DFT results

## CdZn₂Te₃ (#36)
r2SCAN meta-GGA results
hole effective mass (harmonic mean over directions): 0.268 m_e

## Sc₂CdO₄ (#227), in the unit cell of CdIn₂O₄
SevenNet-0+D3(BJ) (machine-learned potential) results
polycrystalline P-wave velocity: 6.225 km s⁻¹
polycrystalline transverse sound velocity: 3.436 km s⁻¹
Debye temperature from elastic constants: 470.4 K

## AuGaAsCl (I212121)
PBE+D3(BJ) results
heat of formation: -0.2 eV per atom

## B1 GeC, under biaxial strain of +1.5% in the (001) plane
r2SCAN meta-GGA results
remark: without LO-TO splitting
highest Γ-point phonon frequency: 274 1/cm

## Al₄VNbSc₂Sb₄ (#21)
WC results
density of states within about 0.4 eV of the Fermi energy: 0.543 states/eV per atom

## wurtzite BN
rVV10 results
bulk modulus: 362 GPa
observed: bulk modulus = 390 GPa (wurtzite, angle-dispersive XRD)

## cubic SrTiO3 (Pm-3m), +1.5% biaxial strain in the (111) plane
DFT (PBEsol) results
atomic volume: 12 A^3/atom
observed: unstrained SrTiO3 (Pm-3m): volume = 11.91 Å³/atom (diffraction)

## TiSnBa₂O₆ (#99), starting from the Pm structure
DFT (PBEsol) results
heat of formation: -2.7 eV per atom

## IrCu (P-6m2), +0.75% biaxial strain in the (0001) plane
DFT (PBE) results
remark: doubtful
average of the two in-plane principal stresses (tension taken as positive): 3.591 GPa

## GaAl2N3 (P63mc)
DFT (PBE) results
computed min. direct gap: 3.217 eV
observed: GaAl2N3 (alloy, P63mc): band gap = 4.87 eV (film, optical transmittance and reflectance)

## AgI (#216), initialized as B3 (zinc blende)
DFT (PBEsol) results
remark: doubtful
direction-averaged optical dielectric constant: 5.553
zero-frequency electronic refractive index (directional average): 2.357
observed: electronic permittivity = 4.72 (zinc blende), refractive index = 2.22 (sphalerite, at 589 nm)

## ZnS (#186), under biaxial strain of +1% in the (0001) plane
DFT (PBEsol) results
conduction-band effective mass: 0.17 m_e
observed: unstrained ZnS (phase not stated): electron mass = 0.28 m_e (at Γ)

## Zn₃HgS₃Te (#8)
r2SCAN meta-GGA results
computed min. direct gap: 0.446 eV

## NiCo₂Si₆ (#139), +2% [100] uniaxial strain
DFT-LDA results
computed bandgap: 0.0 eV

## tetragonal SrC2 (I4/mmm), +3% uniaxial strain along [110]
PET-OMAD-S (machine-learned potential) results
strain energy Es: 4.389 meV per atom
applied uniaxial stress (σ > 0 for tension): 2.398 GPa

## GaInP₂ (#156), (0001)-plane biaxial strain: +1.6%, cell clamped out of plane
DFT-LDA results
computed min. direct gap: 0.175 eV
observed: unstrained Ga0.5In0.5P (alloy, F-43m): band gap = 1.9 eV (298 K, direct, random alloy (disordered Ga/In))

## MoNb (#166)
AM05 results
density of states within about 0.2 eV of the Fermi energy: 0.920 states/eV per atom
average vF: 5.708 10⁵ m/s

## CuBiSbCl (P3m1)
revPBE+D3 results
computed min. direct gap: 0.808 eV

## AlKTe₂ (#156)
SevenNet-0 (machine-learned potential) results
atomic volume: 40 A^3/atom

## CrBiO₃ (#99)
DFT-LDA results
remark: not the ground state
maximum site-projected spin moment: 2.436 μ_B
observed: CrBiO3 (C2/c): ordered moment = 2.55 μB (for Cr, by neutron diffraction)

## NiClI (#160)
PET-OMat-S+D3(BJ) (machine-learned potential) results
remark: without LO-TO splitting
highest Γ-point phonon frequency: 238 1/cm

## Ta₂LuLaO₈ (#5), under biaxial strain of -3.6% in the (100) plane
DFT (PBEsol) results
remark: doubtful
hole effective mass (harmonic mean over directions): 1.978 m_e

## Ti₂Li₄SiGeO₁₀ (#115)
DFT (PBE) results
computed min. direct gap: 3.804 eV

## Ga₄Mn (#229), uniaxial [111] strain of +3%, laterally clamped
SevenNet-0 (machine-learned potential) results
strain energy Es: 6.352 meV per atom
applied uniaxial stress (σ > 0 for tension): 3.710 GPa

## TiZrN₂ (#123), under biaxial strain of -2.4% in the (001) plane
DFT (PBE) results
atomic volume: 11 A^3/atom

## SnCd₃Te₄ (#221)
PET-OMat-S (machine-learned potential) results
atomic volume: 30 A^3/atom

## Al2NP (P3m1), +2.4% uniaxial strain along [1-100]
DFT (PBE) results
average transverse strain: -0.552 %

## A15 PbV₃, -1.6% [111] uniaxial strain
DFT (PBE) results
atomic volume: 16 A^3/atom
observed: unstrained PbV3 (Pm-3n): volume = 15.04 Å³/atom (diffraction)

## PbTiSrBaO₆ (#25)
r2SCAN meta-GGA results
conduction-band effective mass: 0.51 m_e

## TaAs (#109)
DFT (PBEsol) results
bulk modulus: 191 GPa

## NbTaSb₂ (#8)
PET-OMAD-S (machine-learned potential) results
remark: without LO-TO splitting
highest Γ-point phonon frequency: 245 1/cm

## face-centered cubic Pt
r2SCAN meta-GGA results
atomic volume: 15 A^3/atom
observed: volume = 15.09 Å³/atom (diffraction)